Simulation summary

Within optB88-vdW, Pt2S2SeTe (Cm, #8) (remark: doubtful: the average over energy may be far from the value at the Fermi level itself, and can even change the other way) is found to have a density of states within about 0.4 eV of the Fermi energy of 0.227 states/eV per atom.
Within PET-OMat-S (machine-learned potential), Rb substituting for Ba in BaMg2AgGa (I4mm) (1 in 5) (remark: doubtful: it relaxed to a cell whose proportions differ from the given one's by over 8%) is found to have an energy of substitution of 1.24 eV.
Ti3TaNb(110) (C2/m, #12) (d_slab = 9.6 Å) was studied in BEEF-vdW, where its work function φ equals 3.85 eV.
Within r²SCAN, CuGeNO(010) (Pmc2_1, #26) (d_slab = 6.7 Å) is found to have a CBM depth below vacuum of 4.46 eV.
Ni2Al2Se5 (P-3m1, #164) was studied in rVV10 (remark: not the ground state; doubtful), where its elastic stiffness coefficient c33 equals 62.82 GPa, its elastic stiffness coefficient c44 equals 10.69 GPa and its Poisson's ratio (Hill) equals 0.300.
A neutral W antisite on the Mo site (site 1 of 2) in W2Mo2Se3Te5 (P3m1, #156) (supercell of 36 atoms) was studied in r2SCAN+rVV10, where its average outward displacement of the defect's nearest neighbors equals -0.001 Å and its maximum host-atom displacement Δr_max equals 0.010 Å.
LaRuSn3 (I4mm, #107) was studied in r²SCAN, where its volume per atom equals 25.2 Å3/atom. When LaRuSn3 (Pm-3n) is measured, the volume is 23.34 Å³/atom (diffraction).
Within GGA-PBEsol, Re substituting for Nb (12-fold site) in Nb5Te4 (I4/m, #87) (substituted fraction x = 1/25) is found to have an energy of substitution of 1.46 eV.